Calculated properties

zinc-blende ZnSe (F-43m), on the r2SCAN structure
functional: HISS
calculated Eg^dir: 2.86 eV
experiment: band gap = 2.67 eV (300 K, direct)

Ba₃V₄O₁₃ (C2/c)
functional: r²SCAN+rVV10
cohesive energy: 6.15 eV atom⁻¹

BiSbTeSe₂ (R3m), r2SCAN+rVV10 optimized structure
functional: DFT-PBEsol
remark: on the structure from r²SCAN+rVV10
optical permittivity ε_opt: 25.6
experiment: BiSbTeSe2 (alloy, R-3m): electronic permittivity = 35 (in the basal plane, infrared reflectance and interference fringes)

Cr₂AlC MAX phase (P6₃/mmc)
functional: DFT-PBEsol
K0: 203 GPa
experiment: bulk modulus = 166 GPa (anvil cell compression)

sulvanite Cu3VS4 (P-43m)
functional: DFT-PBE
a: 5.435 Å
experiment: a = 5.37 Å (cubic, primitive cell)

Fe₂Ge₃ (P-4c2)
functional: B3LYP
a: 5.776 Å
cell length c: 9.302 Å
experiment: a = 5.585, c = 8.94 Å

Sc5Ga3 (P63/mcm)
functional: PBE0
a: 8.084 Å
cell length c: 5.973 Å
experiment: a = 8.067, c = 6.036 Å (Si3Mn5 type)

Ba3Sr2Ti5O15 (C2/m), on the r2SCAN structure
functional: an optimally tuned hybrid with spin-orbit coupling
calculated Eg^dir: 3.56 eV
experiment: Ba0.6Sr0.4TiO3 (alloy, Pm-3m): smallest direct gap = 3.55 eV (film, optical transmission)

fluorite EuF₂
functional: LAK
Eu spin moment: 6.81 μB

zinc-blende InP
functional: AM05
longitudinal wave velocity vl: 4.80 km/s
transverse elastic wave velocity: 2.65 km/s
ΘD: 296 K
experiment: longitudinal speed of sound = 5.13 km/s (zincblende, 300 K), transverse speed of sound = 3.1 km/s, Debye temperature = 321 K (zincblende, 300 K)

half-Heusler MnNiSb (F-43m)
functional: revPBE+D3
remark: D3 may have made this false
ΔEf: -0.21 eV atom⁻¹

α-Pt₂Si
functional: r²SCAN+D3
ΔEf: -0.78 eV atom⁻¹
experiment: formation enthalpy = -190 kJ/mol (298.15 K, calorimetry)

marcasite-type OsSb₂, structure from r2SCAN relaxation
functional: B3LYP
calculated Eg^dir: 1.82 eV

RbBiGeS₄ (P2₁/c), r2SCAN+rVV10 optimized structure
functional: CAM-B3LYP
calculated band gap: 5.14 eV
experiment: RbBiGeS4 (monoclinic): band gap = 2.23 eV

AgIO₃ (Pca2₁)
functional: DFT-PBE
ΔEf: -0.27 eV atom⁻¹
experiment: formation enthalpy = -41.7 kcal/mol (298 K)

NbSe3 (P21/m)
functional: DFT-r2SCAN
cohesive energy: 4.29 eV atom⁻¹